LaTiPt2Ga (space group I-4m2) | MS-PBEl | V/N 19.8 Å³/atom
MgZr (space group P-3m1) | EAM (force field) | V/N 22.4 Å³/atom
W3Ge (space group Pm-3n) | SevenNet-l3i5 (machine-learned potential) | V/N 15.9 Å³/atom
Mg2C3 (space group Pnnm) | r²SCAN | V/N 12.5 Å³/atom
Hf2ZrTi3N6 (space group C2/m), +1.6% uniaxial strain parallel to [100] | PET-MAD-S 1.6 (machine-learned potential) | V/N 10.8 Å³/atom
FePd5 (space group P-62m) | r²SCAN | V/N 14.6 Å³/atom
CsPbCO3F (space group P-6m2), +0.5% biaxial strain in the (0001) plane | PBEsol+SOC | V/N 17.9 Å³/atom [expt.: unstrained CsPbCO3F (P-6m2): volume 18.35 Å³/atom (293 K, diffraction)]
Na2In4I3Cl3 (space group C2) | r²SCAN | V/N 32.8 Å³/atom
InAl3N4 (space group P3m1), +3% uniaxial strain parallel to [0001] | GGA-PBEsol | V/N 11.8 Å³/atom
rock-salt NaF, -3% (111) biaxial strain | GGA-PBEsol | V/N 11.9 Å³/atom [expt.: unstrained NaF (Fm-3m): volume 12.44 Å³/atom (303 K, diffraction)]
NaCuSe (space group Cmcm), at 4 GPa | r2SCAN+D3(BJ)-ATM | V/N 18.8 Å³/atom [expt.: NaCuSe (P4/nmm) at ambient pressure: volume 19.11 Å³/atom (diffraction)]
RbNaMg2P2 (space group P4mm) | PET-MAD-S 1.6+D3(BJ) (machine-learned potential) | V/N 24.3 Å³/atom